We ran PBE+D3(BJ) on TiWSe2Te2 (P-6m2, #187) and found that its mass per unit volume is 7.952 g/cm³, its ⟨dNN⟩ is 2.644 angstrom, its unit cell dimension a is 3.479 angstrom, its length of lattice vector c is 12.84 angstrom and its average Ti-site bond length (6 nearest neighbors) is 2.567 angstrom.

We ran GFN1-xTB (tight binding) on Al3Ga3P5As (Pmm2, #25) (uniaxial strain ε = +1% along [100]) and found that its energy difference ΔE with respect to the unstrained lattice is 0.589 meV/atom and its uniaxial stress (tension positive) is 0.892 GPa.

We ran SevenNet-l3i5+D3(BJ) (machine-learned potential) on ZrHfI4Cl4 (P2, #3) and found that its frequency of the lowest Γ-point optical mode (negative values denote imaginary frequencies) is 23.43 1/cm.

When nickel monoaluminide (P4/mmm, #123) (keeping the TiAl lattice) is calculated with DFT-PBE, the mean density of states in a window of roughly ±0.2 eV centred on EF is 0.661 states/eV per atom, the average vF is 4.566 10⁵ m/s and the highest spin magnetic moment among all atomic sites is 0.000 μB.

We ran PBE+D3(BJ) on BiSbGa2Te6 (Pm) (-2.25% uniaxial strain along [010]) and found that its unit cell dimension a is 7.296 angstrom, its b is 4.022 angstrom, its length of lattice vector c is 10.12 angstrom, its mass per unit volume is 7.108 g/cm³, its ⟨dNN⟩ is 2.874 angstrom and its d_min(Te–first shell) is 2.769 angstrom.

We ran DFT-r2SCAN on L12 Cu3Pd (remark: doubtful) and found that its average vF is 6.784 10⁵ m/s.

We ran DFT-PBEsol on iron(II) oxide (Fm-3m, #225) and found that its mean density of states in a window of roughly ±0.2 eV centred on EF is 0.703 states/eV per atom, its average vF is 3.261 10⁵ m/s, its spin polarisation in the vicinity of the Fermi level is -62.13 % and its highest spin magnetic moment among all atomic sites is 3.490 μB. In experiments on FeO (Fm-3m), the ordered moment is 4.03 μB (for Fe, for the composition Fe₀.₉₉O, at 8 K, by neutron diffraction, on a powder).

When CuNi2Pt (P-6m2, #187) is calculated with DFT (LDA), the mean density of states in a window of roughly ±0.2 eV centred on EF is 1.511 states/eV per atom, the average vF is 2.373 10⁵ m/s, the spin polarisation in the vicinity of the Fermi level is -68.92 % and the highest spin magnetic moment among all atomic sites is 0.601 μB.